Calculated properties

FeNi3S4 (P-43m, No. 215); MACE-MPA-0 (machine-learned potential); bulk modulus: 58 GPa
ordered Rb0.2Cs0.8F (C2/m, No. 12); r²SCAN; volume: 26.2 Å³/atom
C2Ge2Si3 (R3m, No. 160); r²SCAN; density of electronic states g(E) within roughly 0.4 eV on either side of the Fermi level: 0.124 states/eV per atom
ordered Ba0.5Ca0.5Mg3La2 (I4/mmm, No. 139); HSE; volume: 33.3 Å³/atom
Al5Rh3 (P4mm, No. 99); HISS; density of electronic states g(E) within roughly 0.2 eV on either side of the Fermi level: 0.327 states/eV per atom
MgSn (P-6m2, No. 187), at the lattice parameters of InSn; PBEsol+D3(BJ); calculated E_g: 0.00 eV
Ag2GeTe4Zn (I-4, No. 82); GGA-PBEsol; volume: 29.6 Å³/atom
alpha-carbon monoxide; PET-OMat-S+D3(BJ) (machine-learned potential) (remark: without LO-TO splitting); highest-frequency Γ mode without LO–TO splitting: 2132 cm⁻¹ [lab value: highest zone-centre phonon = 2139 cm⁻¹ (Raman scattering)]
Ge9Si5 (R3m, No. 160); HSE; calculated E_g^dir: 1.295 eV
ordered In0.2Ga0.8P0.4As0.6 (R3m, No. 160); LDA; m_h* (harmonic average over directions): 0.070 m0
CdAlInSeTe3 (P1); r²SCAN; m_h* (harmonic average over directions): 0.342 m0; largest normal-mode wavenumber at the simulation cell's Brillouin-zone center: 337.6 cm⁻¹; ΔE_mix vs. P1 CdAl2SeTe3 and P1 CdIn2SeTe3: -1.102 meV per atom
Zr4NiCu (I422); GGA-PBEsol; formation enthalpy: -0.24 eV/atom
GeS4Sc2 (R-3m, No. 166); HSE06+D3(BJ); volume: 21.4 Å³/atom
AgCuRhSi (F-43m, No. 216), at the lattice parameters of IrRhCuSi; r2SCAN+SOC; density of electronic states g(E) within roughly 0.2 eV on either side of the Fermi level: 0.405 states/eV per atom; ⟨v_F⟩: 7.928 10⁵ m/s
NiPtSi2 (P4mm, No. 99); rMS-RPBEl; density of electronic states g(E) within roughly 0.2 eV on either side of the Fermi level: 0.260 states/eV per atom; ⟨v_F⟩: 5.632 10⁵ m/s
AlBr5H2 (P1, No. 1); r2SCAN+D3(BJ); calculated E_g: 4.89 eV